## AsSBr (No. 11), two-dimensional crystal, 2 layers thick
TASK results
ionization potential: 6.41 eV

## MgCdZn₂Te₄ (112̄0) (No. 156), 6.6-Å-thick slab
PBEsol results
CBM depth below vacuum: 3.45 eV

## chalcopyrite ZnGeP2 (I-42d), Co substituting for Ge, 1 in 8
PBEsol+SOC results
total magnetic moment per cell: 0.997 μB
maximum local spin moment: 0.657 μB
magnitude of the largest atomic orbital magnetic moment: 0.022 μB

## La₈SiGe₅ (No. 82), neutral Laᵢ center, supercell of 28 atoms
r2SCAN results
mean density of states in a window of roughly ±0.4 eV centred on EF: 0.567 states/eV per atom

## Ca₂SnSe₄ (010) (No. 55), 17.5-Å-thick slab
LDA results
remark: doubtful: it includes the strain energy of another functional's geometry
γ_surf: 0.69 J/m²

## Ba3LaRu2O9 (P63/mmc)
HLE17 results
maximum local spin moment: 1.852 μB
experiment: ordered moment = 1.4 μB (6-layer polytype, for Ru, 1.6 K, neutron powder diffraction)

## CoNiCu₄ (010) (No. 8), 6.1-Å-thick slab
PBEsol results
average nearest-neighbour interatomic distance: 2.384 Å
film thickness (nucleus to nucleus): 4.858 Å
shortest nearest-neighbor distance: 2.256 Å

## CuGe2As3 (Imm2), (010) surface, 5.9 Å film
HSE06 results
remark: doubtful: it includes the strain energy of another functional's geometry
γ_surf: 0.68 J/m²

## NbSe2 (P63/mmc), Sb substituting for Nb (site 1 of 2), 1 in 12
r2SCAN+D3(BJ) results
mean density of states in a window of roughly ±0.4 eV centred on EF: 0.593 states/eV per atom

## Sr₂CoTcO₆ (100) (No. 87), 5.5-Å-thick slab
HISS results
remark: not the ground state; doubtful: this k-mesh is coarse for a metal
CBM depth below vacuum: 3.64 eV

## Ca₄BiTe₂Br (No. 139)
HISS+SOC results
remark: doubtful
hole conductivity effective mass (directional harmonic mean): 0.464 m_e

## LaMoN₂ (No. 123)
PET-OMAD-S (machine-learned potential) results
Voigt–Reuss–Hill shear modulus: 88.48 GPa
E_VRH: 221.8 GPa
Poisson's ratio from the Hill-averaged bulk and shear moduli: 0.253
longitudinal sound speed in the polycrystalline material: 5.900 km s⁻¹
polycrystalline transverse sound velocity: 3.391 km s⁻¹
Debye characteristic temperature from elastic data: 463.2 K

## MgHfPt₂Sb₂ (No. 122)
HSE06 results
calculated energy gap: 0.17 eV

## Ti₅MnRh₄ (110) (No. 123), 4.2-Å-thick slab
r2SCAN results
average nearest-neighbour interatomic distance: 2.488 Å
film thickness (nucleus to nucleus): 2.217 Å
shortest nearest-neighbor distance: 2.383 Å

## As₂S₅ (No. 15), Sn_As center, 1 of 8 replaced
LAK results
calculated widest band gap in the vicinity of the Fermi level: 0.921 eV
calculated highest occupied to lowest unoccupied eigenvalue gap: 0.671 eV
experiment: undoped As2S5 (amorphous): optical gap = 2.2 eV (optical absorption edge)

## 1T-SnSe2 (P-3m1), Mo substituting for Sn, 1 in 9
r2SCAN+rVV10 results
cell length a: 3.826 Å
cell parameter along the c axis: 6.146 Å
average distance from the dopant site to its 6 nearest neighbors: 2.561 Å
lattice volume change on a per-atom basis: -1.586 %